NiSb2F12 (001) surface [P-1], outermost layer F, subsurface F, F and Sb, from the bulk band edges / HSE06 / E_vac − E_VBM 11.42 eV
BaSr3Ti4O12 (101) surface [P4/mmm], outermost layer O (out of SrO), subsurface TiO (out of TiO2), O (out of SrO), TiO (out of TiO2) and BaO, from the bulk band edges / r2SCAN / E_vac − E_VBM 6.62 eV
RuPSe (010) surface [P21/c], outermost layer PSe, subsurface Ru, from the bulk band edges / HSE06 / E_vac − E_VBM 5.35 eV
Ti6Ga2O [Fm-3m], (100) surface, ending in Ti4O over Ti2Ga2, from the bulk band edges / r2SCAN / E_vac − E_VBM 4.13 eV
Cd2OSe (102) surface [I-42d], outermost layer Cd, subsurface Cd2O2Se2, from the bulk band edges / HSE06 / E_vac − E_VBM 6.15 eV
CuSiAsS [R3m], (11-20) surface, ending in CuSiAsS over CuSiAsS, from the bulk band edges / HSE06 / E_vac − E_VBM 5.14 eV
luzonite-type In0.75Ga0.25As (110) surface [P-43m], outermost layer InGaAs2, subsurface As, from the bulk band edges / r2SCAN+rVV10 / E_vac − E_VBM 5.16 eV
Ba4HfAs4 (210) surface [P42/nmc], outermost layer Ba (out of BaAs), subsurface As (out of BaAs), Ba (out of BaAs), As (out of BaAs), Ba (out of BaAs), Hf, As (out of BaAs) and BaAs, from the bulk band edges / r2SCAN+rVV10 / E_vac − E_VBM 3.02 eV
C5H6O6U (10-1) surface [P21/c], outermost layer a half-occupied layer of O, subsurface H (out of HCO2), O (out of UH2C3O2), a half-occupied layer of H, UH2C3O (out of UH2C3O2), CO, CO2 (out of HCO2), H, a half-occupied layer of O and H, from the bulk band edges / r2SCAN+rVV10 / E_vac − E_VBM 7.91 eV
Li5NBr2 (011) surface [Immm], outermost layer LiBr, subsurface Li, from the bulk band edges / r2SCAN / E_vac − E_VBM 4.04 eV
SrBiSe2F (111) surface [P4/nmm], outermost layer a half-occupied layer of F, subsurface Se, from the bulk band edges / r2SCAN+rVV10 / E_vac − E_VBM 5.16 eV
BiAsTe3 (10-1) surface [P21/m], outermost layer 2 Te, subsurface As, from the bulk band edges / HSE06 / E_vac − E_VBM 5.24 eV
Sr2Bi2Se5 [P-3m1], (0001) surface, ending in Se over Bi, from the bulk band edges / r2SCAN+rVV10 / E_vac − E_VBM 5.95 eV
CuV3O8 [P-1], (001) surface, ending in half a plane of Cu over O, from the bulk band edges / HSE06 / E_vac − E_VBM 7.97 eV
ZnSe (110) surface, outermost layer ZnSe, subsurface ZnSe, from the bulk band edges / HSE06 / E_vac − E_VBM 6.28 eV; vs observed: ionisation energy 6.82 eV ((110) face)
Sr3Se2S (10-11) surface [P-3m1], outermost layer a half-occupied layer of S, subsurface Sr, from the bulk band edges / r2SCAN+rVV10 / E_vac − E_VBM 5.11 eV